According to PW91, WC-type NbN has a volume per atom of 10.9 Å³/atom. As measured, it has a volume of 10.44 Å³/atom (diffraction).
At the PBE level, TiNbGeSi3 in C2 shows a volume per atom of 14.9 Å³/atom.
At the MACE-MPA-0 (machine-learned potential) level, MgHfTa2O8 in P2 shows a volume per atom of 11.9 Å³/atom.
According to PET-OMat-S (machine-learned potential), YDy in P-6m2 (+0.8% [0001] uniaxial strain) has a volume per atom of 32.5 Å³/atom.
At the PBEsol level, CuMgO2 in R-3m shows a volume per atom of 9.3 Å³/atom.
According to PBE+D3(BJ), SnAlAu5Ag in R3m has a volume per atom of 17.8 Å³/atom.
At the PET-MAD-S 1.6 (machine-learned potential) level, Nb3N2 in R-3m shows a volume per atom of 12.6 Å³/atom.
According to r2SCAN, PdPt3Ge2Si2 in Pm (-0.8% [100] uniaxial strain) has a volume per atom of 15.7 Å³/atom.
At the PET-OMAD-S (machine-learned potential) level, CdPbS2O6 in Pm (+2% [001] uniaxial strain) shows a volume per atom of 13.6 Å³/atom.
At the MACE-MPA-0 (machine-learned potential) level, InGe2N in P63/mmc shows a volume per atom of 18.2 Å³/atom.
At the PBEsol+D3 level, Mg4CdSSe4 in Imm2 shows a volume per atom of 25.5 Å³/atom.
According to PBE, Sn2In2CuAg3 in Pm ((100) plane strained biaxially by +2.4%) has a volume per atom of 21.8 Å³/atom.
According to PBE, SnRb4O4 in P-1 has a volume per atom of 23.7 Å³/atom. Experimentally, it has a volume of 22.45 Å³/atom (293 K, diffraction).
According to PBE, OsCaO2Se in P4/mmm (under an applied pressure of 6 GPa) has a volume per atom of 15.9 Å³/atom.
At the LDA level, Al2NP in P-6m2 shows a volume per atom of 19.1 Å³/atom.
At the GFN1-xTB (tight binding) level, 2H-WSe2 in P63/mmc (+2% [11-20] uniaxial strain) shows a volume per atom of 19.1 Å³/atom. Measurements on unstrained WSe2 (P63/mmc) find a volume of 20.15 Å³/atom (diffraction).
At the PET-OMat-S (machine-learned potential) level, In2Al2PAs3 in Pm shows a volume per atom of 25.5 Å³/atom.
According to PET-OMat-S (machine-learned potential), WSnTe8 in P422 has a volume per atom of 34.5 Å³/atom.
According to PET-OMAD-S+D3(BJ) (machine-learned potential), Ga2HgS4 in P-42m has a volume per atom of 21.3 Å³/atom. Experimentally, Ga2HgS4 (I-4) has a volume of 22.21 Å³/atom (diffraction).
According to PET-OMAD-S (machine-learned potential), SnZnO3 in R32 ((0001) plane strained biaxially by +2.4%) has a volume per atom of 11.7 Å³/atom.
At the r2SCAN level, InGaAl2N4 in Pm shows a volume per atom of 11.9 Å³/atom.
At the rev-vdW-DF2 level, Sn4C3Ge in P3m1 (-3.6% biaxial strain in the (11-20) plane) shows a volume per atom of 18.3 Å³/atom.
At the PBEsol level, Sn2Cu3Ni3 in R3m (under an applied pressure of 3 GPa) shows a volume per atom of 12.8 Å³/atom.
According to r2SCAN+D3(BJ), Mo3WS4Se4 in P3m1 ((0001) plane strained biaxially by -2%) has a volume per atom of 18.5 Å³/atom.